LDA gives BN (space group Fmm2) (+2.4% uniaxial strain along [100]) a lowest zone-center optical phonon frequency (negative if imaginary) of 758.0 cm^-1.

r2SCAN gives ZrTi (space group P-3m1) a DOS within ~0.2 eV of E$_{F}$ of 0.861 states/eV per atom and an average electron speed at the Fermi level of 2.844 10⁵ m/s.

PBEsol predicts that orthorhombic Ge1 O4 Si1 (space group Cmmm, No. 65) (-2.25% (001) biaxial strain, out-of-plane dimension fixed) (remark: without LO-TO splitting) has a top zone-centre optical mode of 935 cm^-1.

PBEsol gives orthorhombic Ga2 Li1 Na1 Se4 (space group C222$_{1}$, No. 20) a ρ of 3.955 g/cm3, a ⟨d$_{NN}$⟩ of 2.462 Å, a length of lattice vector a of 9.190 Å, a cell parameter along the b axis of 9.650 Å, a length of lattice vector c of 9.189 Å and a mean bond length between the Ga site and its 4 nearest neighbours of 2.410 Å.

PBEsol predicts that tetragonal Co1 Fe3 Ni1 Pt1 (space group P4mm, No. 99) (-1% isotropic strain within the (001) plane) has a volume per atom of 11.7 A^3/atom.

PBE predicts that tistarite (titanium(III) oxide) (-1% [11$\bar{2}$0] uniaxial strain) has an E$_{strained}$ − E$_{unstrained}$ of 0.836 meV atom⁻¹ and a σ (uniaxial, tension positive) of -2.282 GPa.

PBE predicts that monoclinic Au2 Pd1 Pt1 (space group P2/m, No. 10) (+1% [001] uniaxial strain) has a volume per atom of 16.7 A^3/atom.

Measurements on VO2 (P21/c) find a volume of 9.79 Å³/atom (diffraction). PBE gives tetragonal vanadium dioxide (space group I4/mmm, No. 139) a volume per atom of 23.7 A^3/atom.